Calculated properties

- monoclinic Sr2C3 (C2/m, #12): the learned potential PET-MAD, at its own relaxed structure and not DFT's volume V after geometry optimisation with a machine-learned force field 17.24 Å^3/atom, E_f (MLIP energies, MLIP-relaxed geometries) -0.174 eV/atom, MLIP energy above competing phases (MLIP-relaxed structures) 11 meV/atom
- monoclinic Ga2O3 (C2/c, #15): r²SCAN+U cell volume per atom 10.5 Å^3/atom; vs experimental value: Ga2O3 (C2/m): volume 10.44 Å³/atom (273 K, diffraction)
- orthorhombic GaPt2Mn2Li (Pmmm, #47): DFT (r2SCAN) calculated density 11.15 g cm⁻³, formation energy with respect to competing phases 148 meV/atom, cohesion energy 4.23 eV/atom, N(E_F) 0.36 per eV per atom
- orthorhombic GaFe2YC (Cmcm, #63): DFT (r2SCAN) formation energy per atom -0.30 eV/atom
- rhombohedral RuFeNi3ZnO8 (R3m, #160): r²SCAN+U shear modulus of elasticity 63 GPa, Young's modulus (Y) 170 GPa
- Mn3Ni (P-4m2): DFT (r2SCAN) (remark: the magnetic order is undecided) max. atomic moment 3.63 μB, Fermi-level spin polarization magnitude 0.00 %, magnetic energy difference ΔE = E_other − E_FM (lowest-energy other order) -220 meV per magnetic atom
- Y2CrZrO6 (P21/c): DFT (r2SCAN) max. atomic moment 3.03 μB, saturation magnetisation μ_0M_s 0.00 T, magnetic energy difference ΔE = E_other − E_FM (lowest-energy other order) -6 meV per magnetic atom
- monoclinic ZrGa2AgO6 (Pc, #7): DFT (r2SCAN) calculated density 6.29 g cm⁻³, formation energy with respect to competing phases 76 meV/atom, cohesion energy 5.27 eV/atom, N(E_F) 0.11 per eV per atom
- tetragonal VNb2O3 (P4/mmm, #123): DFT (r2SCAN) max. atomic moment 1.29 μB, saturation magnetisation μ_0M_s 0.00 T, Fermi-level spin polarization magnitude 0.00 %, magnetic energy difference ΔE = E_other − E_FM (lowest-energy other order) -5 meV per magnetic atom
- tetragonal Fe5CuN4 (P-4m2, #115): DFT (r2SCAN) cell volume per atom 11.1 Å^3/atom
- monoclinic V3NaO8 (P21/m, #11): hybrid DFT (HSE06) calculated minimum direct band gap 3.37 eV
- orthorhombic FeLi3N2 (Ibam, #72): DFT (r2SCAN) shear modulus of elasticity 75 GPa, Young's modulus (Y) 178 GPa
- monoclinic SnNiY2Se6 (P21/c, #14): r²SCAN+rVV10 cell volume per atom 22.5 Å^3/atom
- Fe9Pd3N2 (P-3m1): DFT (r2SCAN) calculated band-gap energy 0.00 eV
- Ruddlesden-Popper ZrBa2O4: DFT (r2SCAN) shear modulus of elasticity 59 GPa, Young's modulus (Y) 152 GPa
- rhombohedral LaIBr (R3m, #160): r²SCAN+D4 cell volume per atom 37.9 Å^3/atom